When CaCrO3 (Pnma) is measured, the ordered moment is 1.2 μB (perovskite, for Cr, quoted experimental value). Within r²SCAN, CaCrO3 [Pnma] is found to have a largest atomic moment of 1.57 μB, a magnetisation of 0.00 T and a lead of parallel spins over the best other order of -23 meV per magnetic atom.
Sc6Ga2N [Fm-3m] was studied in r²SCAN (remark: the magnetic order is undecided), where its largest atomic moment equals 0.08 μB, its magnetisation equals 0.08 T, its size of the spin polarisation at Fermi level equals 4 % and its lead of parallel spins over the best other order equals 1 meV per magnetic atom.
AgTiF6 [P-1] was studied in r²SCAN+U, where its largest atomic moment equals 0.62 μB, its magnetisation equals 0.00 T and its lead of parallel spins over the best other order equals -5 meV per magnetic atom.
Within r²SCAN, V3Zn2 [I4/mmm] is found to have a largest atomic moment of 1.50 μB, a magnetisation of 0.00 T, a size of the spin polarisation at Fermi level of 0.00 % and a lead of parallel spins over the best other order of -60 meV per magnetic atom.
YCo2Ga3 [P6/mmm] was studied in r²SCAN, where its largest atomic moment equals 0.92 μB, its magnetisation equals 0.00 T, its size of the spin polarisation at Fermi level equals 0.00 % and its lead of parallel spins over the best other order equals -14 meV per magnetic atom.
Within r²SCAN, Ti4In3 [P63/m] is found to have a largest atomic moment of 1.04 μB, a magnetisation of 0.00 T and a size of the spin polarisation at Fermi level of 0.00 %.
Within r²SCAN, Y8C3N [R-3m] is found to have a largest atomic moment of 0.04 μB, a magnetisation of 0.06 T and a size of the spin polarisation at Fermi level of 2 %.
Within r²SCAN+U, Mg6VO8 [I4/mmm] is found to have a largest atomic moment of 0.78 μB, a magnetisation of 0.00 T and a lead of parallel spins over the best other order of -1 meV per magnetic atom.
Al4V2O9 [P-3c1] was studied in r²SCAN, where its largest atomic moment equals 1.52 μB, its magnetisation equals 0.00 T and its lead of parallel spins over the best other order equals -2 meV per magnetic atom.
When Mn3Co20B6 (alloy, Fm-3m) is measured, the saturation moment per atom is 0.6931 μB (6 K, SQUID magnetometry). Within r²SCAN, Mn3Co20B6 [Fm-3m] is found to have a largest atomic moment of 3.48 μB, a magnetisation of 1.55 T and a lead of parallel spins over the best other order of 26 meV per magnetic atom.
SrCaCr(PO4)2 [P-1] was studied in r²SCAN+U, where its largest atomic moment equals 2.99 μB, its magnetisation equals 0.00 T and its lead of parallel spins over the best other order equals -55 meV per magnetic atom.
In experiments on TlMnCl3 (phase not stated), the ordered moment is 4.7 μB (for Mn, 77 K). TlMnCl3 [Pnma] was studied in r²SCAN, where its largest atomic moment equals 4.39 μB, its magnetisation equals 0.00 T and its lead of parallel spins over the best other order equals -64 meV per magnetic atom.